When LaYCoCu in Amm2 is calculated with r2SCAN, the μ0M is 0.058 T and the spin polarisation P(EF) is 13 %.

We ran r²SCAN+U on BaAgCu₂F₈ in I4̄, No. 82 and found that its μ0M is 0.073 T and its spin polarisation P(EF) is 100 %.

We ran r2SCAN on Na₃Mn₂PuS₆ in C2/m, No. 12 and found that its μ0M is 0.62 T and its spin polarisation P(EF) is 100 %.

When Fe₂Co₄GaSi in R3̄m, No. 166 is calculated with r2SCAN, the μ0M is 1.44 T and the spin polarisation P(EF) is 100 %.

When Ni₄IrPd₃ in I4/mmm, No. 139 is calculated with r2SCAN, the μ0M is 0.64 T and the spin polarisation P(EF) is -63 %.

We ran r2SCAN on Ca₅Pd₂Sn in I4/mcm, No. 140 and found that its μ0M is 0.019 T and its spin polarisation P(EF) is 19 %.

We ran r2SCAN on MgTiFe₄ in F4̄3m, No. 216 and found that its μ0M is 1.07 T and its spin polarisation P(EF) is -76 %.

We ran r²SCAN+U on NaCuCoO4 in P2/m and found that its μ0M is 0.15 T and its spin polarisation P(EF) is 100 %.

When Am4NiCu3 in Pm is calculated with r2SCAN, the μ0M is 1.87 T and the spin polarisation P(EF) is 45 %.

When Fr₂SbF₈ in C2/m, No. 12 is calculated with r2SCAN, the μ0M is 0.043 T.

We ran r2SCAN on Ba₂Sr₂In₃ in R3̄m, No. 166 and found that its μ0M is 0.040 T and its spin polarisation P(EF) is -85 %.

When C₁₆H₂₂Ce₂O₁₄P₄ in P1̄, No. 2 is calculated with r²SCAN+rVV10, the μ0M is 0.040 T.

We ran r²SCAN+rVV10 on RbTcH₂Cl₈ in P1̄, No. 2 and found that its μ0M is 0.078 T and its spin polarisation P(EF) is 100 %.

When Li₃UNp₃S₈ in R3̄m, No. 166 is calculated with r2SCAN, the μ0M is 0.47 T.

When MnPuO₄(OH)₂ in Cm, No. 8 is calculated with r2SCAN, the μ0M is 0.54 T.

We ran r2SCAN on Ca₄AgO₅ in I4/m, No. 87 and found that its μ0M is 0.015 T and its spin polarisation P(EF) is -60 %.

We ran r2SCAN on CuCr₄GeS₈ in F4̄3m, No. 216 and found that its μ0M is 0.52 T and its spin polarisation P(EF) is -9 %.

We ran r²SCAN+U on YbMnF₇ in P2₁, No. 4 and found that its μ0M is 0.20 T.

We ran r2SCAN on ScRh₂Cu in P4/mmm, No. 123 and found that its μ0M is 0.12 T and its spin polarisation P(EF) is -45 %.

We ran r²SCAN+rVV10 on Tl₂Y₂PaS₆ in C2/m, No. 12 and found that its μ0M is 0.037 T.

We ran r2SCAN on Ba3YRh2O9 in P-3m1 and found that its μ0M is 0.17 T and its spin polarisation P(EF) is -100 %.

When NaAgPuCl6 in P-31c is calculated with r²SCAN+rVV10, the μ0M is 0.20 T.

We ran r2SCAN on antiperovskite Mn3InN in Pm-3m and found that its μ0M is 0.59 T and its spin polarisation P(EF) is -12 %. In the lab, Mn3InN (Pm-3m) shows a saturation moment per atom of 0.618 μB (perovskite, ferromagnetic, per Mn atom).

We ran r²SCAN+rVV10 on Cr₅Te₈ in P3̄m1, No. 164 and found that its μ0M is 0.51 T and its spin polarisation P(EF) is 56 %. In the lab, CrTe1.6 (alloy, C2/m) shows a saturation moment per atom of 0.9231 μB (saturation magnetization).

We ran r2SCAN on ScNiPdPt in Pmmm and found that its μ0M is 0.11 T and its spin polarisation P(EF) is -68 %.

When Tl₆ReCl₁₂ in R3̄, No. 148 is calculated with r²SCAN+rVV10, the μ0M is 0.021 T and the spin polarisation P(EF) is 96 %.

We ran r²SCAN+rVV10 on Ca₆PtSb₂ in P6̄2m, No. 189 and found that its μ0M is 0.032 T and its spin polarisation P(EF) is -69 %.

We ran r2SCAN on Na₂NpPuS₄ in P2/m, No. 10 and found that its μ0M is 0.55 T.

When YMgZr2Ir4 in R-3m is calculated with r2SCAN, the μ0M is 0.077 T and the spin polarisation P(EF) is 43 %.

When NaCd₂PuO₆ in R3, No. 146 is calculated with r2SCAN, the μ0M is 0.085 T.

When Ba₄InSi in P1̄, No. 2 is calculated with r2SCAN, the μ0M is 0.001 T and the spin polarisation P(EF) is 85 %.

When RhPtZnIn in F4̄3m, No. 216 is calculated with r2SCAN, the μ0M is 0.030 T and the spin polarisation P(EF) is 9 %.